Crystal	Symmetry	System	Method	Remark	Result	measured
YTiN2	R-3m	-	optB88-vdW	-	calculated band gap E_g 0.00 eV	-
CdHg2Te3	Cmc21	-	Stillinger-Weber (force field)	-	mean atomic volume 33.8 Å³/atom	-
MoZrTa2Si2	Fmm2	-	PET-MAD-S 1.6 (machine-learned potential)	-	ΔH_f -0.57 eV/atom	-
In7As2Sb5	R3m	uniaxial strain ε = +0.75% along [11-20]	PET-MAD-S 1.6 (machine-learned potential)	without LO-TO splitting	highest Γ-point phonon frequency 212 cm-1	-
Pt2PdCu3	P4/mmm	-	HISS	-	calculated band gap E_g 0.00 eV	-
AgGaTe2 (silver gallium telluride)	P3m1	-	r2SCAN+rVV10	-	lowest ω_opt(Γ) (< 0 if imaginary) -40.80 cm-1	-
Ta3Ru	Pm-3n	-	LAK	-	average DOS within approximately ±0.2 eV of the Fermi level 0.613 states/eV per atom	-
Cd2Be2S3Se	R3m	-	DFT-PBEsol	-	stiffness matrix element C13 46.77 GPa; stiffness matrix element C33 156.1 GPa; stiffness matrix element C44 20.96 GPa; Poisson's ratio ν_H in the Hill approximation 0.330; longitudinal sound velocity v_l (polycrystalline) 4.869 km s⁻¹; speed of sound (shear waves, polycrystal) 2.452 km s⁻¹	-
tetragonal GeS2	I-42d	-	DFT (LDA)	-	mean atomic volume 22.0 Å³/atom	volume = 22.88 Å³/atom (diffraction)
Hf2VC	P63/mmc	-	SCAN+rVV10	-	average DOS within approximately ±0.2 eV of the Fermi level 0.827 states/eV per atom; spin polarization near E_F 11.54 %; maximum local spin moment 1.772 Bohr magnetons	-
V4CoAg	P4/mmm	-	DFT-PBEsol	-	ΔH_f 0.07 eV/atom	-
Mn4Pd4BiSb3	P-43m	-	PBEsol+DMFT	-	calculated band gap E_g 0.00 eV	-
CdZn4SeTe4	R3m	-	PET-OMAD-S+D3(BJ) (machine-learned potential)	without LO-TO splitting	highest Γ-point phonon frequency 229 cm-1	-
RePt5	Cmmm	-	DFT-PBEsol	-	lowest ω_opt(Γ) (< 0 if imaginary) 97.03 cm-1	-
Mg3Rh2Ni	Cmmm	-	PET-OMat-S (machine-learned potential)	-	ΔH_f -0.37 eV/atom	-
Na2Pd3O4	Immm	-	DFT-PBEsol	-	ΔH_f -0.88 eV/atom	-
Cu2CrInO4	C2/m	-	PET-OMat-S (machine-learned potential)	not the ground state	G_Hill 35.85 GPa; Young's modulus (Voigt–Reuss–Hill average) 98.71 GPa; highest Gamma-point phonon wavenumber of the calculated cell 691.9 cm-1; Poisson's ratio ν_H in the Hill approximation 0.377; longitudinal sound velocity v_l (polycrystalline) 5.596 km s⁻¹; speed of sound (shear waves, polycrystal) 2.490 km s⁻¹	-
La3AuAl3Si2	P-62m	-	DFT-HSE06	-	ΔH_f -0.71 eV/atom	-
HfMnAu4	C2/m	+1.5% [010]/[100] shear strain	HISS	-	average DOS within approximately ±0.2 eV of the Fermi level 0.253 states/eV per atom; spin polarization near E_F 15.40 %; maximum local spin moment 4.614 Bohr magnetons; energy difference ΔE with respect to the unstrained lattice 0.987 meV/atom; shearing stress 1.187 GPa	-
CuAgBr2	P-4m2	-	DFT (LDA)	-	mean atomic volume 24.4 Å³/atom	-
TaNi2Si2	I4/mmm	constrained to the HfNi2Si2 lattice	AM05	-	average DOS within approximately ±0.2 eV of the Fermi level 0.450 states/eV per atom	-
TaNbMoP3	R3	-	r2SCAN+SOC	-	average DOS within approximately ±0.2 eV of the Fermi level 0.402 states/eV per atom	-
SrNi2B2N	I4/mmm	-	DFT-PBEsol	-	ΔH_f -0.64 eV/atom	-
Ca4N2ClI	R-3m	(11-20) plane strained biaxially by +2.4%, remaining dimensions unchanged	DFT-HSE06	-	calculated lowest direct band-gap energy E_dir 3.204 eV; energy difference ΔE with respect to the unstrained lattice 9.756 meV/atom; average in-plane stress (tensile positive) 2.937 GPa	-